Computed values

trigonal Cd₃Zn₃Se₂Te₄ in P3m1, trigonal, +3% uniaxial strain along [1-100]; PBE; cell volume per atom 30.8 A^3/atom
cubic BN in F4̄3m, cubic; SevenNet-0 (machine-learned potential); cell volume per atom 5.9 A^3/atom; vs experimental value: volume = 5.91 Å³/atom (diffraction)
tetragonal Mg-Li-Ir-In compound Mg₂LiIr₃In₂ in P4̄m2, tetragonal; MACE-MPA-0 (machine-learned potential); cell volume per atom 16.4 A^3/atom
ZrO2 in Pca21; PET-OMAD-S (machine-learned potential); cell volume per atom 11.2 A^3/atom; vs experimental value: volume = 11.28 Å³/atom (diffraction)
NdLa in R-3m, -0.75% biaxial strain in the (0001) plane; MACE-MPA-0 (machine-learned potential); cell volume per atom 35.8 A^3/atom
rhombohedral ordered W₀.₅Mo₀.₅ in R3̄m, rhombohedral; EAM (force field); cell volume per atom 15.9 A^3/atom
wurtzite MgO; r2SCAN; cell volume per atom 11.7 A^3/atom; vs experimental value: MgO (Fm-3m): volume = 9.34 Å³/atom (diffraction)
tetragonal LiCuS (lithium copper sulfide) in P4₂/mmc, tetragonal; r2SCAN; cell volume per atom 14.3 A^3/atom
tetragonal ordered MgSe₀.₂₅Te₀.₇₅ in P4̄m2, tetragonal, +0.75% biaxial strain in the (100) plane; MACE-MPA-0 (machine-learned potential); cell volume per atom 32.6 A^3/atom
cubic LiSrZrNbO₆ in F4̄3m, cubic; SevenNet-l3i5 (machine-learned potential); cell volume per atom 13.8 A^3/atom
trigonal ordered Cd₀.₅Zn₀.₅Se in P3m1, trigonal; PET-OMAD-S+D3(BJ) (machine-learned potential); cell volume per atom 24.4 A^3/atom
HfZrTi2O8 in Pm, +0.8% biaxial strain in the (001) plane; SevenNet-l3i5 (machine-learned potential); cell volume per atom 19.3 A^3/atom
cubic V₄Ni₂C (vanadium nickel carbide) in Fd3̄m, cubic; PBE; cell volume per atom 11.6 A^3/atom
monoclinic ordered In₀.₄Ga₀.₆As in C2, monoclinic, -2.4% uniaxial strain along [100]; SevenNet-l3i5 (machine-learned potential); cell volume per atom 25.8 A^3/atom
Mo3Zr2N5 in R-3m; SCAN; cell volume per atom 10.8 A^3/atom
A15 V₃Ir; PET-MAD-S 1.6 (machine-learned potential); cell volume per atom 13.4 A^3/atom; vs experimental value: volume = 13.70 Å³/atom (diffraction)
orthorhombic W₂TiMoSe₈ (tungsten titanium molybdenum selenide) in Pmm2, orthorhombic; r2SCAN+D3(BJ); cell volume per atom 20.8 A^3/atom
tetragonal YSc₂InN₄ (yttrium scandium indium nitride) in I4̄m2, tetragonal; MACE-MPA-0+D3(BJ) (machine-learned potential); cell volume per atom 12.4 A^3/atom
tetragonal ScSr₂VO₆ (scandium strontium vanadium oxide) in P4/mmm, tetragonal; PET-MAD-S 1.6 (machine-learned potential); cell volume per atom 12.4 A^3/atom
rhombohedral Al4C3 in R-3m, +3% biaxial strain in the (0001) plane; PET-MAD-S 1.6+D3(BJ) (machine-learned potential); cell volume per atom 12.0 A^3/atom; vs experimental value: unstrained Al4C3 (R-3m): volume = 11.42 Å³/atom (diffraction)
monoclinic WMo₂N₃ (tungsten molybdenum nitride) in C2/m, monoclinic, +3% biaxial strain in the (001) plane; PBEsol; cell volume per atom 10.3 A^3/atom
orthorhombic NaCu₃Cr₂F₁₂ (sodium copper chromium fluoride) in Cmmm, orthorhombic; PBE+U; cell volume per atom 12.8 A^3/atom
scheelite-type KTcO₄ in I4₁/a, tetragonal, at 9 GPa; LDA; cell volume per atom 13.0 A^3/atom; vs experimental value: KTcO4 (I41/a) at ambient pressure: volume = 16.99 Å³/atom (diffraction)
RuCu in R-3m; PBEsol; cell volume per atom 12.6 A^3/atom
tetragonal LiScNb₂O₆ (lithium scandium niobium oxide) in P4/mmm, tetragonal; MACE-MPA-0 (machine-learned potential); cell volume per atom 12.7 A^3/atom
wurtzite BP; PBEsol; cell volume per atom 11.5 A^3/atom; vs experimental value: BP (F-43m): volume = 11.77 Å³/atom (diffraction)
AgAlSSe in Cc; PBEsol; cell volume per atom 22.3 A^3/atom
Si-XII, +0.5% uniaxial strain along [0001]; PBE; cell volume per atom 18.3 A^3/atom; vs experimental value: unstrained Si (Fd-3m): volume = 20.02 Å³/atom (diffraction)
tetragonal LuTiAl₂O₆ (lutetium titanium aluminum oxide) in P4/mmm, tetragonal; SevenNet-0 (machine-learned potential); cell volume per atom 9.7 A^3/atom
chalcopyrite CuGaSe₂ in I4̄2d, tetragonal; PET-OMat-S (machine-learned potential); cell volume per atom 22.6 A^3/atom; vs experimental value: volume = 21.76 Å³/atom (293 K, diffraction)
orthorhombic Ta-Nb-V compound TaNbV in Imma, orthorhombic, -0.75% biaxial strain in the (001) plane; PBE; cell volume per atom 16.8 A^3/atom
Sn3Ge3Si6N16 in P1; PBEsol; cell volume per atom 12.3 A^3/atom